First-principles data

Q: What does DFT (LDA) give for gallium(III) antimonide (GaSb)?
A: The shear modulus (Hill average) is 32.17 GPa, the Young's modulus (Hill average) is 80.23 GPa, the elastic constant C11 is 83.04 GPa, the elastic constant C12 is 37.77 GPa, the elastic constant C44 is 40.71 GPa and the Poisson's ratio (Hill average) is 0.247.
Measurements on it find a shear modulus of 34.2 GPa (isotropic average of measured elastic constants), a Young's modulus of 76 GPa (sphalerite), a C11 of 88.4 GPa (at 298 K, from ultrasonic wave velocities), a C12 of 40.37 GPa, a C44 of 43.22 GPa (single crystal, 300 K) and a Poisson's ratio of 0.248 (isotropic average of measured elastic constants).